Calculated properties

MoPt5 (Cmmm, #65); EAM (force field); atomic volume 15 Å^3/atom
GaRhSr (P4/nmm, #129), -0.75% biaxial strain parallel to (001); PBEsol+DMFT; maximum long-time d-shell magnetic moment in the paramagnetic phase 0.014 Bohr magnetons; highest instantaneous on-site magnetic moment of the d electrons 1.114 Bohr magnetons; quasi-particle mass in units of the bare band mass 1.030
CrTi2 (Cmcm, #63); PET-MAD-S 1.6 (machine-learned potential); lowest Γ-point phonon frequency excluding acoustic modes (imaginary reported as negative) 126.1 1/cm
AgCuSe2SiTe2Zn (P1, #1); DFT-HSE06; largest normal-mode wavenumber at the simulation cell's Brillouin-zone center 383.7 1/cm; ΔE_mix vs. I-4 AgCuZnSiSe4 and I-4 AgCuZnSiTe4 12.18 meV atom⁻¹
Co4Ge4Nb3Ta (P-43m, #215); DFT (LDA); atomic volume 15 Å^3/atom
Cd4MgTe6Zn (P3m1, #156); GLLB-SC; theoretical band-gap energy 1.6 eV
zircon-type yttrium vanadate; r²SCAN+D3(BJ); total (electronic + ionic) dielectric constant 11 [lab value: static permittivity 11.03 (polycrystal, microwave TE01δ resonator)]
laitakarite (Bi4Se3) (R-3m), +1% biaxial strain in the (0001) plane; GFN1-xTB (tight binding); E(ε) − E(0) 1.179 meV atom⁻¹; average in-plane normal stress (+ tensile, − compressive) 0.693 GPa
silver metaborate (C2/c, #15); HSE06+BSE; n at 589 nm including e–h interaction 2.008
AlBGa2Sb4 (P3m1, #156), -1% biaxial strain parallel to (0001); DFT-r2SCAN; electronic DOS in a window of about ±0.2 eV centered on the Fermi energy 0.029 states/eV per atom; E(ε) − E(0) 2.312 meV atom⁻¹; average in-plane normal stress (+ tensile, − compressive) -1.430 GPa
Cs2F6KRh (Fm-3m, #225); PET-MAD-S 1.6+D3(BJ) (machine-learned potential); formation energy per atom -2.7 eV atom⁻¹
Ba3CaTe4 (P4/mmm); DFT-PBEsol; total (electronic + ionic) dielectric constant 17
S5Se5Sn2Ti3 (P3m1, #156); r²SCAN+D3(BJ); electronic DOS in a window of about ±0.4 eV centered on the Fermi energy 0.222 states/eV per atom
FeCuC5N6O (I4mm), +2.4% biaxial strain in the (001) plane; DFT-HSE06; atomic volume 21 Å^3/atom
Mn4ScTi (F-43m, #216); PBEsol+SOC; theoretical band-gap energy 0.0 eV
NaTlSeTe (I212121); DFT-r2SCAN (remark: doubtful); total (electronic + ionic) dielectric constant 12
montroydite (mercury monoxide), +2% biaxial strain in (001), no Poisson relaxation; rVV10; lowest Γ-point phonon frequency excluding acoustic modes (imaginary reported as negative) 36.53 1/cm
FeGe3Se2Te2 (Cm, #8); DFT-PBEsol (remark: not the ground state); net magnetization 0.5 Bohr magnetons per atom
AgPd2V (P4/mmm, #123); DFT-r2SCAN; elastic-constant Debye temperature TD 321.0 K
BPt2 (Pnnm, #58); DFT-r2SCAN; calculated density 16.96 g/cm³; mean distance to the closest neighbouring atom 2.155 Å; lattice constant a 4.242 Å; b 5.639 Å; lattice parameter c 3.283 Å; mean bond length between the Pt site and its 3 nearest neighbours 2.163 Å
GeMgO6Sc2 (P-3m1, #164); DFT-PBEsol; lowest Γ-point phonon frequency excluding acoustic modes (imaginary reported as negative) 55.49 1/cm
Cl3Cs (R-3m, #166); DFT-HSE06 (remark: without LO-TO splitting); highest-frequency Γ mode without LO–TO splitting 281 1/cm
HgO2Zn (C2/c, #15), -4.5% biaxial strain in (001), no Poisson relaxation; DFT-r2SCAN; E(ε) − E(0) 56.52 meV atom⁻¹; average in-plane normal stress (+ tensile, − compressive) -17.23 GPa
AsEu2Fe4P3 (Amm2, #38), in the unit cell of Eu2Pd4AsP3; DFT-r2SCAN; maximum site-projected spin moment 6.807 Bohr magnetons
Cl3Cu (C2/m, #12), uniaxially strained by -1.2% along [001]; r²SCAN+D4; net magnetization 0.0 Bohr magnetons per atom
Pd2SrZn (R-3m, #166); DFT-r2SCAN; atomic volume 22 Å^3/atom
AgCaAsS4 (I-4); AM05; atomic volume 25 Å^3/atom
C2TiW2 (Immm, #71); r²SCAN+D3(BJ); electronic DOS in a window of about ±0.2 eV centered on the Fermi energy 0.393 states/eV per atom; direction-averaged Drude plasma frequency 4.828 eV; mean ρ0 × λ over crystal directions 11.52 10⁻¹⁶ Ω m²
HfIn (P4/nmm, #129); optPBE-vdW; atomic volume 23 Å^3/atom
CaHg2Zn2Se5 (I-4m2); DFT-PBEsol; formation energy per atom -0.6 eV atom⁻¹
Br4K2NaRb (P2/m, #10); DFT-HSE06; formation energy per atom -1.9 eV atom⁻¹
AgLa2Sn3 (Cm, #8); DFT-HSE06; atomic volume 27 Å^3/atom